With MACE-MPA-0 (machine-learned potential), we obtain for AlTaN2O (C2/m) a formation energy of -1.48 eV per atom.
Calculations on ordered In0.5Al0.5Sb (F-43m) with DFT (PBEsol) yield a formation energy of -0.08 eV per atom.
With DFT (PBEsol), we obtain for In2GaP3 (Imm2) (+1.12% shear strain between [010] and [100]) an energy relative to the unstrained cell of 0.230 meV/atom and a shear stress of 0.276 GPa.
Calculations on MnFePtNi (P4mm) with r²SCAN+rVV10 yield a theoretical band gap of 0.00 eV.
Calculations on SrIr2 (Fd-3m) with r2SCAN meta-GGA yield a density of states within about 0.2 eV of the Fermi level of 0.965 states/eV per atom.
Calculations on Zn5STe4 (R3m) (+2.4% biaxial strain in the (0001) plane) with Stillinger-Weber (force field) yield a volume of 27.3 Å³ per atom.
Calculations on Bi3TeSe2 (P-3m1) (-3% biaxial strain in the (0001) plane) with PBE+D3(BJ) yield a strain normal to the (0001) plane of 3.626 %.
With PBE0@PBE, we obtain for GaAlO3 (Cm) (-0.8% biaxial strain in the (100) plane) a theoretical smallest direct gap of 5.962 eV. As measured, GaAlO3 (alloy, R-3c) has a band gap of 6.45 eV (film, XPS energy-loss onset).
With PET-OMAD-S (machine-learned potential), we obtain for ordered Ta0.4Nb0.6C (Immm) (+1.5% uniaxial strain along [100], other dimensions held) an energy relative to the unstrained cell of 3.492 meV/atom and a uniaxial stress, positive in tension of 6.677 GPa.
Calculations on Sn2Pb7Si (R3m) with DFT (PBE) yield an elastic constant C33 of 52.02 GPa, an elastic constant C44 of 11.76 GPa, a Poisson's ratio (Hill average) of 0.310, a longitudinal speed of sound in a polycrystal of 2.554 km/s, a transverse speed of sound in a polycrystal of 1.341 km/s and an elastic Debye temperature of 130.3 K.
With DFT-LDA, we obtain for CuP2 (P2_1/c) a theoretical band gap of 0.77 eV. In experiments on it, the band gap is 1.51 eV (optical absorption edge at room temperature).
With DFT (PBE), we obtain for Fe3Ni3P2 (C2) a lattice constant a of 12.67 Å, a lattice constant b of 4.402 Å, a lattice constant c of 8.957 Å and a β of the conventional cell of 134.8 °.